Simulation summary

a (010)-oriented Zn3Se2Te surface [Cc] (18.4-Å-thick slab) was studied in hybrid DFT (HSE06), where its theoretical smallest valence-to-conduction band gap at the same k-point equals 2.423 eV.
Within DFT-PBEsol, a (100)-oriented Mg2Cd3STe4 surface [Imm2] (4.5-Å-thick slab) is found to have a theoretical smallest valence-to-conduction band gap at the same k-point of 2.446 eV.
Within HSE03, a (001)-oriented MgRuO4 surface [P2/c] (10.1-Å-thick slab) (remark: doubtful) is found to have a theoretical smallest valence-to-conduction band gap at the same k-point of 0.352 eV.
Within DFT (r2SCAN), a (100)-oriented Tl2CdGeS4 surface [I-42m] (11.5-Å-thick slab) is found to have a theoretical smallest valence-to-conduction band gap at the same k-point of 1.423 eV.
Measurements on MgWO4 (P2/c) find an optical gap of 4.17 eV (at an unstated temperature, by ultraviolet–visible spectroscopy, on a sample made by solid-state reaction). A nanosheet of MgWO4 [C2/c] (1-layer slab) was studied in HSE06+D3, where its theoretical smallest valence-to-conduction band gap at the same k-point equals 5.777 eV.
Within HSE06+D3, a nanosheet of Mo2SSeTe2 [C2/m] (1-layer slab) is found to have a theoretical smallest valence-to-conduction band gap at the same k-point of 1.894 eV.
As measured, bulk In3PAs2 (alloy, F-43m) has a band gap of 0.7 eV (0 K, transmission edge and photoluminescence). The (100) surface of In3PAs2 [Imm2] (4.3 Å film) was studied in hybrid DFT (HSE06), where its theoretical smallest valence-to-conduction band gap at the same k-point equals 2.385 eV.
Within hybrid DFT (HSE06), a (10-11)-oriented 4H-Ge surface (4.2 Å thick hydrogen-passivated film) is found to have a theoretical smallest valence-to-conduction band gap at the same k-point of 2.578 eV.
Within DFT-PBEsol, a sheet of SrS2O6 [R3] (4 layers) (remark: doubtful: the cells may differ in a second way, such as a distortion that only some of them made, so their differences needn't come from the stated change) is found to have a theoretical smallest valence-to-conduction band gap at the same k-point of 5.690 eV.
A (11-20)-cut slab of CuIrS2 (~14 Å thick, indexed on the ordered crystal's axes, outermost Ir replaced by Rh) was studied in DFT-PBEsol (remark: doubtful: the gap is so narrow that the bands may be crossed or inverted), where its theoretical smallest valence-to-conduction band gap at the same k-point equals 0.150 eV.
LiBeAs [P63mc] was studied in PBEsol+D3(BJ), where its theoretical smallest valence-to-conduction band gap at the same k-point equals 1.644 eV.
ScBiTe3 [R3m] was studied in DFT (r2SCAN), where its theoretical smallest valence-to-conduction band gap at the same k-point equals 1.225 eV.
The (100) surface of Ba2HgAsBi [Cmc21] (9.6 Å film) was studied in hybrid DFT (HSE06), where its theoretical smallest valence-to-conduction band gap at the same k-point equals 0.639 eV.
Within hybrid DFT (HSE06), a (100)-cut slab of SrZnAsF (with a thickness of about 8 Å) is found to have a theoretical smallest valence-to-conduction band gap at the same k-point of 1.755 eV.
Within HSE12, a (010)-oriented Ta2Se3 surface [P21/m] (10.1-Å-thick slab) is found to have a theoretical smallest valence-to-conduction band gap at the same k-point of 0.690 eV.
a (010)-oriented Ag2TlAsS4 surface [I222] (10.1-Å-thick slab) was studied in hybrid DFT (HSE06), where its theoretical smallest valence-to-conduction band gap at the same k-point equals 2.461 eV.
a (010)-oriented Bi2SSe2 surface [Pnma] (8.1-Å-thick slab) was studied in HSE12, where its theoretical smallest valence-to-conduction band gap at the same k-point equals 2.595 eV.
In the lab, Bi2Se2Te (alloy, R-3m) shows a band gap of 0.25 eV (ARPES at 10-80 K). Within PBEsol+D3(BJ), Bi2Se2Te [R3m] is found to have a theoretical smallest valence-to-conduction band gap at the same k-point of 0.396 eV.
The (110) surface of SrAuBi [F-43m] (5.0 Å film) was studied in DFT-PBEsol, where its theoretical smallest valence-to-conduction band gap at the same k-point equals 0.179 eV.
a (010)-oriented CsPdBr3 surface [C2/m] (21.4-Å-thick slab) was studied in hybrid DFT (HSE06), where its theoretical smallest valence-to-conduction band gap at the same k-point equals 2.759 eV.
Within hybrid DFT (HSE06), Y4N2S2Se [C2/m] is found to have a theoretical smallest valence-to-conduction band gap at the same k-point of 2.357 eV.
In experiments on bulk ZnSnO3 (R-3), the optical gap is 3.7 eV (at an unstated temperature, by optical absorption). a (010)-oriented ZnSnO3 surface [Pnc2] (7.8-Å-thick slab) was studied in HISS, where its theoretical smallest valence-to-conduction band gap at the same k-point equals 3.437 eV.
Within hybrid DFT (HSE06), the (100) surface of MgCd4Se5 [I-4] (14.4 Å film) is found to have a theoretical smallest valence-to-conduction band gap at the same k-point of 1.544 eV.
A sheet of W2SeTe3 [P21/m] (2 layers) was studied in GW (G0W0 from PBEsol), where its theoretical smallest valence-to-conduction band gap at the same k-point equals 1.528 eV.